Formula	Symmetry	System	Theory	Remark	Result	expt.
CuMgKSe2	P2/c, No. 13	-	r2SCAN meta-GGA	-	G_VRH 8.96 GPa; aggregate Young's modulus Y (VRH) 23.59 GPa; VRH Poisson's ratio 0.317; longitudinal acoustic velocity (polycrystalline average) 3.048 km s⁻¹; shear sound speed (polycrystalline) 1.578 km s⁻¹; Debye temperature (elastic) 176.8 K	-
ScLa3Mg4	P4/mmm, No. 123	point defect La_Mg^{0} (9-fold site), 32-atom simulation cell, with respect to the elemental phases	GGA-PBEsol	-	formation energy E_f 0.5 eV	-
Al3In2P3As2(010)	Imm2, No. 44	8.1 Å slab	r2SCAN+D3(BJ)-ATM	-	ionization energy 5.3 eV	-
PtRuBaO6(11-20)	P312, No. 149	5.3 Å slab	r2SCAN meta-GGA	-	magnetic moment per atom 0.0 μ_B/atom	-
CaMg2Pt9	R-3m	neutral Pt vacancy (6-fold site), 36-atom cell	HISS	-	DOS within ~0.4 eV of EF 0.461 states/eV per atom	-
Zn2Cd2MgS5	Cm, No. 8	-	HSE06 hybrid DFT	-	V/N 23 Å3/atom	-
MgCdTe2	P4/mmm	-	r2SCAN meta-GGA	-	DOS within ~0.4 eV of EF 0.309 states/eV per atom; CdTe–MgTe mixing energy (Fm-3m endmembers as reference) 11.09 meV atom⁻¹	-
AlGa2InAs4	I-42m, No. 121	point defect Li_i^{0}, 32-atom supercell	r2SCAN+D3(BJ)-ATM	-	theoretical widest band gap in the vicinity of the Fermi level 1.086 eV; theoretical electronic gap between occupied and empty levels 0.000 eV	-
Y3AlN	Cmcm	(110) surface, 10.2 Å film	DFT-LDA	doubtful: it includes the strain energy of another functional's geometry	γ_surf 1.4 J/m^2	-
Ba5Mg4Ga	-	(110) film, about 9 Å thick ({110} on the underlying cubic axes), with Sn for the outermost Ga	HSE06 hybrid DFT	-	theoretical energy gap 0.0 eV	-
NaFrH2(100)	P4/nmm, No. 129	18.0 Å slab	GGA-PBEsol	-	ionization energy 3.6 eV	-
AlGa7AsSb7	R3m, No. 160	point defect Al_Sb^{0} (site 7 of 7), 48-atom simulation cell, with respect to the elemental phases	SevenNet-l3i5 (machine-learned potential)	-	formation energy E_f 0.7 eV	-
ZrTiGeSi3	C2221	neutral Si vacancy (10-fold site), 36-atom cell	r2SCAN meta-GGA	-	average outward displacement of the defect's nearest neighbors -0.131 Å; largest host-atom relaxation distance 1.348 Å	-
LaAlO3	Imma	-	HSE12s	-	theoretical widest band gap in the vicinity of the Fermi level 5.419 eV; theoretical electronic gap between occupied and empty levels 5.419 eV	LaAlO3 (amorphous): band gap = 5.6 eV
Fe2Cu2Sr3As4	P-3m1, No. 164	point defect V_Cu^{0}, 33-atom supercell	GGA-PBEsol	-	DOS within ~0.4 eV of EF 0.562 states/eV per atom; electron spin polarization in an energy window around EF -34.77 %; net spin magnetization integrated over the cell 13.39 μB; largest atomic spin magnetic moment 2.173 μB	-
VLiRb2O4	Cmc2_1, No. 36	point defect Vac_O^{0} (site 3 of 3), 32-atom supercell	HSE06 hybrid DFT	-	theoretical widest band gap in the vicinity of the Fermi level 2.944 eV; theoretical electronic gap between occupied and empty levels 2.628 eV	VLiRb2O4 (Cmc21): optical gap = 3.8 eV (at an unstated temperature, by diffuse reflectance, on a polycrystalline sample)
PtRu6Ta5	C2/m, No. 12	point defect V_Ta^{0} (site 2 of 3), 24-atom simulation cell, with respect to the elemental phases	rev-vdW-DF2	doubtful: it includes the strain energy of another functional's geometry	formation energy E_f 3.2 eV	-
Mg4Ba4Si3Ge	Pm, No. 6	-	GGA-PBEsol	-	formation energy per atom -0.4 eV/atom	-
Sc4Sr3O9	R3, No. 146	point defect Sn_Sc (site 2 of 4), on 1 of 8 sublattice sites	RS-DDH	-	theoretical widest band gap in the vicinity of the Fermi level 2.395 eV; theoretical electronic gap between occupied and empty levels 1.259 eV; net spin magnetization integrated over the cell 1 μB; largest atomic spin magnetic moment 0.190 μB	-
Pd5V2(001)	C2/c, No. 15	10.5 Å slab	r2SCAN meta-GGA	-	avg. NN distance rNN 2.570 Å; slab thickness d between the centres of the outermost atoms 9.636 Å; shortest interatomic distance 2.490 Å	-
Ta3WRu2	P4/mmm	(101) surface, 9.0 Å film	GAM	doubtful: it includes the strain energy of another functional's geometry	γ_surf 3.8 J/m^2	-
Bi2SSe2	R3m, No. 160	isolated sheet, 3 monolayers	rVV10	-	theoretical minimum direct energy gap 0.159 eV	-
WSi(001)	P4/nmm, No. 129	11.2 Å slab	DFT-LDA	-	DOS within ~0.2 eV of EF 0.824 states/eV per atom	-
CrMo3Nb4(110)	P4/mmm, No. 123	9.0 Å slab	GGA-PBEsol	doubtful	DOS within ~0.2 eV of EF 0.894 states/eV per atom	-